## NaI3Br3 (P-1, No. 2)
HSE results
theoretical band gap: 1.9 eV

## Cu3VO4 (Cm, No. 8)
HSE results
theoretical band gap: 1.8 eV
observed: Cu3VO4 (I-42m): optical gap 1.17 eV (roughly, at an unstated temperature, by diffuse reflectance, on a powder)

## CsYHgSe3 (Cmcm, No. 63)
r2SCAN+rVV10 results
theoretical band gap: 1.8 eV
observed: band gap 2.54 eV (orthorhombic, single crystal, (001) face, measured on (001) crystal face)

## LiAgNb2O6 (R-3)
HSE results
theoretical band gap: 4.2 eV